Calculated properties

crystal & symmetry & method & remark & highest zone-center phonon frequency [cm⁻¹] & measured \\
\hline
CoCu & P2/m & MEAM (force field) & without LO-TO splitting & 252 & - \\
PtPdSi$_2$ & Pmc2$_1$ & PBE & without LO-TO splitting & 380 & - \\
MgSiO3 & R3c & MACE-MPA-0 (machine-learned potential) & without LO-TO splitting & 823 & MgSiO3 (R-3): highest zone-centre phonon 802 cm⁻¹ (powder, 293 K, Raman spectroscopy) \\
GaAlNP & R3m & LDA & without LO-TO splitting & 675 & - \\
Cd$_5$S$_2$SeTe$_2$ & R3m & PET-MAD-S 1.6 (machine-learned potential) & without LO-TO splitting & 279 & - \\
TaNbN2 & P-6m2 & PET-MAD-S 1.6 (machine-learned potential) & without LO-TO splitting & 669 & - \\
ZrWN$_2$O$_2$ & Pc & PET-MAD-S 1.6 (machine-learned potential) & without LO-TO splitting & 834 & - \\
CdHgZnTe$_3$ & Imm2 & PET-OMat-S (machine-learned potential) & without LO-TO splitting & 164 & - \\